Simulation summary

rhombohedral Co₄Ir₃ (R3m), (112̄0) surface plane, 6.6 Å thin film | DFT (PBEsol) | mean distance to the closest neighbouring atom 2.416 Å | z_max − z_min of the slab's atomic positions 5.135 Å | shortest interatomic distance 2.300 Å
Sr3Ta2TiO9 (P-3m1), neutral Ta vacancy, 30-atom cell, from the pure elements | LAK (remark: doubtful: it includes the strain energy of another functional's geometry) | defect formation enthalpy ΔH_f 4.8 eV
orthorhombic PtYMg₅ (Cmcm), Ni_Pt, substituted fraction x = 1/6 | DFT (r2SCAN) | energy of substitution 2.2 eV
orthorhombic PtLaGe₃ (Fmm2) | DFT (r2SCAN) | N(E) within ~0.4 eV of E_F 0.256 states/eV per atom
rhombohedral Pd₃Co₂ (R3̄m) | SevenNet-l3i5 (machine-learned potential) | bulk elastic modulus 158 GPa
ScHf2Zr3N6 (C2/m), (010) surface, 14.4 Å film | DFT (PBEsol) | work function φ 3.0 eV
rhombohedral CrTi₄CN₄ (R3m), Hf_Ti (site 2 of 4), substituted fraction x = 1/16 | hybrid DFT (HSE06) | net spin magnetisation per cell 10.94 μB | largest atomic spin magnetic moment 2.551 μB
ordered In₀.₈₇₅Ga₀.₁₂₅Se, isolated sheet | r²SCAN+D3(BJ) (remark: doubtful) | E_vac − E_VBM 6.2 eV
cubic Mg₄P₆N₁₂S (I4̄3m), Ag_Mg, 12.5% Ag doping | DFT (r2SCAN) | theoretical largest eigenvalue gap in the neighborhood of the Fermi level 4.793 eV | theoretical HOMO-LUMO gap 0.000 eV
rhombohedral Ga₃Al₃PAs₅ (R3) | hybrid DFT (HSE06) | theoretical E_gap 1.7 eV
orthorhombic tantalum pentoxide (Pmmn), Rh_Ta, 12.5% Rh doping | DFT (r2SCAN) | net spin magnetisation per cell 2 μB | largest atomic spin magnetic moment 0.764 μB
monoclinic scandium(III) telluride (C2/m), (0 1 0) surface plane, 12.2 Å thin film | DFT-LDA | E_vac − E_VBM 5.0 eV
orthorhombic AgScBaS₂Se (Cmcm), Co_Ag, substituted fraction x = 1/6 | DFT (PBEsol) | energy of substitution 0.2 eV
PbGeO3 (Pm-3m) | DFT (PBEsol) | cell volume per atom 11 Å3/atom [observed: PbGeO3 (R-3): volume 17.08 Å³/atom (293 K, diffraction)]
MgCd3STe3 (P3m1) | DFT (r2SCAN) | cell volume per atom 32 Å3/atom
monoclinic BaSb₃ (C2/m), P_Sb (3-fold site), substituted fraction x = 1/24 | N12 (remark: doubtful: it includes the strain energy of another functional's geometry) | energy of substitution 0.3 eV